{"compound": "Ta2GaC", "space_group": "R3m", "method": "DFT (PBEsol)", "volume [Å³/atom]": 14.0}
{"compound": "HfZrW2Si2", "space_group": "Fmm2", "method": "DFT (PBEsol)", "volume [Å³/atom]": 16.0}
{"compound": "CoPdPt6Ge4", "space_group": "Pm", "method": "DFT (PBEsol)", "volume [Å³/atom]": 14.7}
{"compound": "Ca2Rh2SiGeN2", "space_group": "P21/m", "system": "2 + 2 superlattice", "method": "HISS", "volume [Å³/atom]": 15.9}
{"compound": "Nb5Cu", "space_group": "Cmmm", "method": "DFT (PBEsol)", "volume [Å³/atom]": 16.5}
{"compound": "YNi2Si2", "space_group": "P4/nmm", "observed": "YNi2Si2 (I4/mmm): volume = 14.97 Å³/atom (diffraction)", "method": "HSE06 hybrid DFT", "volume [Å³/atom]": 14.6}
{"compound": "ordered Cd0.5Hg0.5Te", "space_group": "P4/nmm", "system": "2 + 2 superlattice", "method": "r2SCAN meta-GGA", "volume [Å³/atom]": 28.5}
{"compound": "LaRuIrAsSi", "space_group": "P4mm", "system": "1 + 1 superlattice", "method": "r2SCAN meta-GGA", "volume [Å³/atom]": 18.2}
{"compound": "zinc-blende ZnS", "space_group": "F-43m", "observed": "volume = 20.51 Å³/atom (diffraction)", "method": "PET-OMat-S (machine-learned potential)", "volume [Å³/atom]": 20.2}
{"compound": "cubic Ti2C", "method": "DFT (PBEsol)", "volume [Å³/atom]": 13.0}
{"compound": "ordered ZnSe0.5S0.5", "space_group": "P-4m2", "system": "3 + 3 superlattice", "method": "r2SCAN meta-GGA", "volume [Å³/atom]": 21.1}
{"compound": "SrMg2As2", "space_group": "I4/mmm", "method": "PET-MAD-S 1.6 (machine-learned potential)", "volume [Å³/atom]": 24.4}
{"compound": "HfRu2Cu", "space_group": "P4/mmm", "method": "DFT (PBEsol)", "volume [Å³/atom]": 14.4}
{"compound": "SbTeSe", "space_group": "C2/m", "method": "r2SCAN meta-GGA", "volume [Å³/atom]": 34.1}
{"compound": "tetragonal SiS2", "observed": "volume = 21.34 Å³/atom (diffraction)", "method": "HSE06 hybrid DFT", "volume [Å³/atom]": 22.5}
{"compound": "CuAgAs2S2", "space_group": "P21/c", "system": "2 + 2 superlattice", "method": "DFT (PBEsol)", "volume [Å³/atom]": 20.8}
{"compound": "Ta2Co", "space_group": "I4/mcm", "observed": "volume = 15.49 Å³/atom (diffraction)", "method": "EAM (force field)", "volume [Å³/atom]": 15.7}
{"compound": "3R-WS2", "space_group": "R3m", "observed": "volume = 17.74 Å³/atom (diffraction)", "method": "r2SCAN+D3(BJ)", "volume [Å³/atom]": 18.0}
{"compound": "Fr2ZnCdAs2", "space_group": "P-6m2", "system": "2 + 2 superlattice", "method": "r2SCAN meta-GGA", "volume [Å³/atom]": 34.3}
{"compound": "HfNbSi2C4", "space_group": "Pm", "system": "2 + 2 superlattice", "method": "r2SCAN meta-GGA", "volume [Å³/atom]": 12.2}
{"compound": "Al2Si2SbP", "space_group": "Pc", "system": "2 + 2 superlattice", "method": "HSE06 hybrid DFT", "volume [Å³/atom]": 23.0}
{"compound": "VCrB2", "space_group": "C2/m", "system": "4 + 4 superlattice", "method": "DFT (PBEsol)", "volume [Å³/atom]": 8.5}
{"compound": "CdHgMg4S2Te3Se", "space_group": "Cm", "system": "1 + 1 superlattice", "method": "PET-OMAD-S (machine-learned potential)", "volume [Å³/atom]": 28.7}
{"compound": "SrPt3C", "space_group": "P4mm", "method": "DFT (PBEsol)", "volume [Å³/atom]": 15.8}